Calculated properties

When Cs3SbS3 (P2_13) is calculated with HSEsol, the computed band gap is 3.47 eV. We ran HSEsol on AgBe2BSe4 (I-42m) and found that its computed band gap is 2.86 eV. We ran DFT-HSE06 on AuCrSe2 (P63/mmc) and found that its computed band gap is 1.21 eV. We ran DFT-HSE06 on ordered Cd0.5Zn0.5O2H2 (Pc) and found that its computed band gap is 3.69 eV. We ran DFT-HSE06 on Fr2MgSnTe4 (I-42m) and found that its computed band gap is 1.81 eV. When CuB3As2S2 (Pmn21) is calculated with DFT-HSE06, the computed band gap is 0.58 eV. When Mg3O(CO3)2 (P-62m) is calculated with HSEsol, the computed band gap is 3.59 eV. When TlAu3S2 (R-3m) is calculated with r²SCAN+rVV10, the computed band gap is 0.85 eV. We ran G0W0 with spin-orbit coupling on RbGaSb2 (Cc) and found that its computed band gap is 1.76 eV. We ran DFT-r2SCAN on AgLaS (P4/nmm) and found that its computed band gap is 0.00 eV. We ran DFT-HSE06 on RhTeI (P3m1) and found that its computed band gap is 1.16 eV. When Hg3Te2I2 (R32) is calculated with DFT-HSE06, the computed band gap is 2.46 eV. Experimentally, Hg3Te2I2 (monoclinic, C2/c) has a band gap of 2.1 eV. When pyrite-type PtSb2 (Pa-3) is calculated with DFT-HSE06, the computed band gap is 0.07 eV. In experiments on it, the band gap is 0.11 eV (pyrite, little temperature dependence up to room temperature). We ran DFT-r2SCAN on Ag2V3SeS6 (P-62m) and found that its computed band gap is 0.00 eV. We ran r²SCAN+rVV10 on PtIn6Ga2O8 (Fm-3m) and found that its computed band gap is 0.98 eV. When LiBO2 (R-3m) is calculated with PBE0, the computed band gap is 10.77 eV. Experimentally, LiBO2 (P21/c) has an optical gap of 7.56 eV (vacuum-UV transmission cutoff). When ordered InTe0.5S0.5 (Cm) is calculated with r²SCAN+rVV10, the computed band gap is 0.97 eV. We ran DFT-r2SCAN on Sc4Hf6Ni9 (P4/m) (spin-paired calculation) and found that its computed band gap is 0.00 eV. We ran DFT-HSE06 on La3WN5 (I4/mcm) and found that its computed band gap is 1.61 eV. We ran DFT-r2SCAN on LiVH4 (P4/mmm) (no spin) and found that its computed band gap is 0.00 eV. We ran r²SCAN+U on LiAgCuMnO4 (Pm) and found that its computed band gap is 0.51 eV. We ran DD-RSH-CAM with spin-orbit coupling on ordered Cs0.5Li0.5HgBr3 (P-1) and found that its computed band gap is 4.23 eV. When La2NH3 (P4_2/mcm) is calculated with HSEsol, the computed band gap is 1.46 eV. When AgCd2GaTe4 (I-42m) is calculated with DFT-HSE06, the computed band gap is 1.34 eV.